Calculated properties

MACE-MPA-0 (machine-learned potential) predicts that SnZrPbBaO6 [Pmmm, orthorhombic] (remark: without LO-TO splitting) has a highest Γ-point phonon frequency of 716 cm^-1. GFN1-xTB (tight binding) gives Si5Ge3 [P-43m, cubic] (remark: without LO-TO splitting) a highest Γ-point phonon frequency of 412 cm^-1. PET-OMat-S (machine-learned potential) predicts that CrZr2CN2 [P-3m1, trigonal] (remark: without LO-TO splitting) has a highest Γ-point phonon frequency of 591 cm^-1. DFT-PBEsol predicts that HfSrO3 [Pm-3m, cubic] (at 20 GPa) (remark: without LO-TO splitting) has a highest Γ-point phonon frequency of 734 cm^-1. MACE-MPA-0 (machine-learned potential) predicts that HfZrTi2Se8 [P422] (remark: without LO-TO splitting) has a highest Γ-point phonon frequency of 230 cm^-1. DFT-PBEsol gives Ga2Ba [P4/nmm, tetragonal] (remark: without LO-TO splitting) a highest Γ-point phonon frequency of 173 cm^-1. DFT (LDA) predicts that a sheet of Sc2SeTe2 (remark: without LO-TO splitting) has a highest Γ-point phonon frequency of 258 cm^-1. DFT-PBEsol predicts that cotunnite (PbCl2) [Pnma] (+1.6% uniaxial strain along [100], other dimensions held) (remark: without LO-TO splitting) has a highest Γ-point phonon frequency of 218 cm^-1. SevenNet-l3i5 (machine-learned potential) predicts that ZnAu4La2Ge [R-3m, rhombohedral] (remark: without LO-TO splitting) has a highest Γ-point phonon frequency of 188 cm^-1. DFT-PBEsol gives AlB2-type Al2Th (remark: without LO-TO splitting) a highest Γ-point phonon frequency of 396 cm^-1. DFT (LDA) predicts that ScInN2 [R-3m] (remark: without LO-TO splitting) has a highest Γ-point phonon frequency of 594 cm^-1. GFN1-xTB (tight binding) gives tetragonal AgI [P4/nmm, tetragonal] (+3% biaxial strain in the (001) plane) (remark: doubtful: it relaxed to a cell whose proportions differ from the given one's by over 8%; without LO-TO splitting) a highest Γ-point phonon frequency of 130 cm^-1. When AgI (P63mc) is measured, the highest zone-centre phonon is 112 cm⁻¹ (nanostructure, Raman scattering).